When TiSc₂SrO₆ (space group P4/mmm, tetragonal) (on the lattice of SrSc2HfO6) is calculated with HSE06, the calculated band gap is 0.91 eV.
When IrTaGe (space group P-42m, tetragonal) is calculated with r2SCAN+D3(BJ), the calculated band gap is 0.00 eV. Measurements on IrTaGe (cubic half-Heusler (LiAlSi-type), F-43m) find a band gap of 1.64 eV (ceramic, 300 K, UV-vis diffuse reflectance).
When SrCuSeF (space group P4/nmm) (+1.5% biaxial strain in the (001) plane, other dimensions held) is calculated with LDA, the calculated band gap is 0.93 eV. Experiment gives SrCuSeF (P4/nmm) an optical gap of 2.8 eV (at an unstated temperature, by optical transmission, on a film).
When Al₅In₂P₃As₄ (space group R3m, rhombohedral) (at 3 GPa) is calculated with HSE06, the calculated band gap is 1.37 eV.
We ran B3PW91 on CsCaSbCl6 (space group P312) and found that its calculated band gap is 4.87 eV.
When L12 Co₃Ta is calculated with HSE06, the calculated band gap is 0.00 eV.
We ran r2SCAN on ZnSbAs (space group P3m1) and found that its calculated band gap is 0.00 eV.
We ran M06-SX on GaHg₂CuSe₃S (space group P1, triclinic) and found that its calculated band gap is 0.81 eV.
When Ag₂W₂NbAl₃ (space group Pmm2, orthorhombic) (at 3 GPa) is calculated with HSE12, the calculated band gap is 0.00 eV.
When Ta2Mo2S7Te (space group P3m1) is calculated with r2SCAN+D3(BJ), the calculated band gap is 0.00 eV.
We ran r2SCAN+rVV10 on ordered Cd₀.₆Hg₀.₄Se₀.₈Te₀.₂ (space group R3m, rhombohedral) and found that its calculated band gap is 0.00 eV.
When FeRuBa₂O₆ (space group Fm-3m, cubic) is calculated with v2-sregTM, the calculated band gap is 0.00 eV.
We ran mBJ on stannite SnHgCu₂Te₄ (+3% biaxial strain in the (100) plane) and found that its calculated band gap is 0.00 eV.
When Al3S4 (space group Fd-3m) is calculated with HISS, the calculated band gap is 0.00 eV.
We ran r2SCAN on Ru2NiAl (space group P4/mmm) and found that its calculated band gap is 0.00 eV.
We ran GFN1-xTB (tight binding) on Pt₃Ti₂S₃Se₇ (space group P3m1, trigonal) (at 1 GPa) and found that its calculated band gap is 0.00 eV.
When IrN (space group F-43m) is calculated with rMS-RPBEl, the calculated band gap is 0.00 eV.
When Li2TiF6 (space group P42/mnm) (at 3 GPa) is calculated with evGW@r2SCAN, the calculated band gap is 11.27 eV.
We ran r2SCAN+D3(BJ) on Sr4CaHg (space group P4/mmm) and found that its calculated band gap is 0.00 eV.
We ran HSE06 on SnAuSb (space group P3m1, trigonal) and found that its calculated band gap is 0.00 eV.
We ran PBEsol on ZrIrCo4 (space group F-43m) (+1.5% uniaxial strain along [001], other dimensions held) and found that its calculated band gap is 0.00 eV.
We ran HSE06 on Mg2Nb2O7 (space group C2/m) and found that its calculated band gap is 4.95 eV.
We ran r2SCAN on Ag2In5 (space group C2/m) (on the lattice of Cu2In5) and found that its calculated band gap is 0.00 eV.
When Li2Ga2S3Te (space group C2) is calculated with DD-RSH-CAM, the calculated band gap is 3.96 eV.
We ran r2SCAN on brookite TiO₂ (space group Pbca, orthorhombic) and found that its calculated band gap is 2.69 eV. In the lab, it shows a band gap of 3.2 eV (brookite, direct).
When ZrTi5Ga2O2 (space group Amm2) is calculated with HSE12s, the calculated band gap is 0.00 eV.
We ran DD-r2SCANH on KGaSiS4 (space group I-4) and found that its calculated band gap is 5.04 eV.
When Sn₂NbSe₂S₄ (space group C2/m, monoclinic) (+0.75% biaxial strain in the (001) plane) is calculated with TM, the calculated band gap is 0.00 eV.
When a 2D form of ZnCl₂ (+0.75% biaxial strain in its plane) is calculated with PBEsol, the calculated band gap is 4.60 eV.
We ran r2SCAN on CuNi₂RuFe₂ (space group C2, monoclinic) (spins parallel) and found that its calculated band gap is 0.00 eV.
When Ag₃AsS₄ (space group Pmn2₁, orthorhombic) is calculated with PBE0, the calculated band gap is 2.31 eV.
We ran DD-RSH-CAM on ordered MgSe₀.₁₂₅Te₀.₈₇₅ (space group Fmm2, orthorhombic) (+1.5% biaxial strain in the (100) plane) and found that its calculated band gap is 3.33 eV.